trigonal Zr₃TiPd₁₂ [P3̄m1, No. 164]
functional: HSE
volume: 15.6 Å³ per atom

orthorhombic Ba₃Ge₄ [Immm, No. 71]
functional: MACE-MPA-0 (machine-learned potential)
volume: 31.5 Å³ per atom
measured: Ba3Ge4 (Cmmm): volume = 31.12 Å³/atom (diffraction)

η2-AlCu [C2/m], +2.25% biaxial strain in the (001) plane
functional: EAM (force field)
volume: 13.6 Å³ per atom
measured: unstrained AlCu (C2/m): volume = 14.03 Å³/atom (diffraction)

tetragonal FeIr₂Al₃ [P4/mmm, No. 123]
functional: MS0
volume: 12.7 Å³ per atom

cubic TiFe₄Ir [F4̄3m, No. 216], [001] axis strained uniaxially by +1.2%
functional: r²SCAN
remark: doubtful
volume: 12.9 Å³ per atom

Fe7Pb [I4/mmm]
functional: r²SCAN
volume: 13.2 Å³ per atom

orthorhombic Cs₂Ag₂NiPdSe₄ [Pmm2, No. 25]
functional: PET-OMat-S (machine-learned potential)
volume: 29.9 Å³ per atom

tetragonal Cr₃Ru₅B₂ [P4/mbm, No. 127]
functional: GGA-PBE
volume: 12.1 Å³ per atom

monoclinic GaAl₂P₃ [Cc, No. 9]
functional: r2SCAN+D3(BJ)
volume: 20.2 Å³ per atom

monoclinic MnAu₈Cu₂ [C2/m, No. 12], (100) in-plane biaxial strain of -1.5%
functional: r²SCAN
volume: 16.2 Å³ per atom

Ni2AgPb [I4/mmm]
functional: r²SCAN
volume: 15.2 Å³ per atom

La2Zn3In5 [C2]
functional: GGA-PBEsol
volume: 23.5 Å³ per atom

tetragonal Cs₂SnClBr₅ [I4mm, No. 107]
functional: vdW-DF-cx
volume: 34.1 Å³ per atom

cubic Mg₆Si₂NF [Fm3̄m, No. 225], (111) in-plane biaxial strain of +1.6%
functional: HSE
volume: 15.8 Å³ per atom

L10 FeNi [P4/mmm, No. 123], [001] axis strained uniaxially by -2.4%
functional: PET-OMat-S (machine-learned potential)
volume: 11.2 Å³ per atom
measured: unstrained FeNi (P4/mmm): volume = 11.49 Å³/atom (diffraction)

monoclinic HfNiGe [P2₁/m, No. 11]
functional: GGA-PBEsol
volume: 14.8 Å³ per atom

rhombohedral SrCoNi₃O₈ [R3̄m, No. 166]
functional: CHGNet 0.3.0 (machine-learned potential)
volume: 12.6 Å³ per atom

cubic nickel [Pm3̄n, No. 223]
functional: GGA-PBEsol
volume: 10.6 Å³ per atom
measured: Ni (Fm-3m): volume = 10.94 Å³/atom (diffraction)

hexagonal SrAg₄Zn [P6̄m2, No. 187], (0001) in-plane biaxial strain of +2%
functional: r2SCAN+SOC
volume: 21.6 Å³ per atom

tetragonal Ta₂Co [I4/mcm, No. 140], [001] axis strained uniaxially by +1.6%
functional: r²SCAN
volume: 15.4 Å³ per atom
measured: unstrained Ta2Co (I4/mcm): volume = 15.49 Å³/atom (diffraction)

WZ indium phosphide, (101̄0) in-plane biaxial strain of -2.4%
functional: GFN1-xTB (tight binding)
volume: 26.0 Å³ per atom
measured: unstrained InP (F-43m): volume = 25.03 Å³/atom (diffraction)

rhombohedral In₃Te₄ [R3̄m, No. 166]
functional: HSE06+D3(BJ)
volume: 29.0 Å³ per atom

Zr3Pt4As4 [I-42m]
functional: LDA
volume: 20.3 Å³ per atom

ScB6As7 [R3]
functional: GGA-PBEsol
volume: 15.2 Å³ per atom

PI5 [P4/nmm]
functional: rev-vdW-DF2
volume: 39.0 Å³ per atom

cubic yttrium oxide
functional: r²SCAN
volume: 14.9 Å³ per atom
measured: volume = 15.07 Å³/atom (298 K, diffraction)

ScBiS [P4/nmm]
functional: optPBE-vdW
volume: 24.2 Å³ per atom

NiWO4 [P2/c]
functional: SevenNet-0 (machine-learned potential)
volume: 11.2 Å³ per atom
measured: volume = 10.65 Å³/atom (diffraction)

tetragonal BeCo₂Si [P4/mmm, No. 123]
functional: vdW-DF2
volume: 10.1 Å³ per atom

hexagonal Ta₄Ni₃ [P6/mmm, No. 191]
functional: GGA-PBEsol
volume: 14.3 Å³ per atom

tetragonal Ni₂CuSb [P4/mmm, No. 123]
functional: r²SCAN
volume: 13.1 Å³ per atom

orthorhombic CdAlNO [Pmc2₁, No. 26]
functional: MACE-MPA-0 (machine-learned potential)
volume: 13.1 Å³ per atom